alpha-Fe by LDA -> bulk modulus B_0 254 GPa [observed: bulk modulus = 160 GPa (approximate value)]
monoclinic Hf3Nb2Mo3N8 in Pm by PET-OMat-S (machine-learned potential) -> bulk modulus B_0 267 GPa
half-Heusler VRuSb by PET-OMat-S+D3(BJ) (machine-learned potential) -> bulk modulus B_0 161 GPa
GaP in P-6m2 by PET-OMAD-S (machine-learned potential) -> bulk modulus B_0 82 GPa [observed: GaP (F-43m): bulk modulus = 89.8 GPa (adiabatic, ultrasonic)]
rock-salt AgF by PET-OMat-S (machine-learned potential) -> bulk modulus B_0 57 GPa [observed: bulk modulus = 61 GPa (6-coordinated)]
hexagonal PbS in P63/mmc by PBE -> bulk modulus B_0 53 GPa [observed: PbS (Fm-3m): bulk modulus = 52.8 GPa]
LuAuSn in F-43m by PBEsol -> bulk modulus B_0 99 GPa
PbTaAsO6 in P312 by r2SCAN -> bulk modulus B_0 119 GPa
triclinic SrH4As2O8 in P-1 by SevenNet-0 (machine-learned potential) -> bulk modulus B_0 36 GPa
Li3Co2VO6 in C2/m by SevenNet-l3i5 (machine-learned potential) -> bulk modulus B_0 110 GPa
MgCdZnO3 in P3m1 by r2SCAN -> bulk modulus B_0 122 GPa
cubic VN by PBE -> bulk modulus B_0 316 GPa [observed: VN (Fm-3m): bulk modulus = 268 GPa (single crystal, film, Voigt-Reuss-Hill average of measured single-crystal elastic constants)]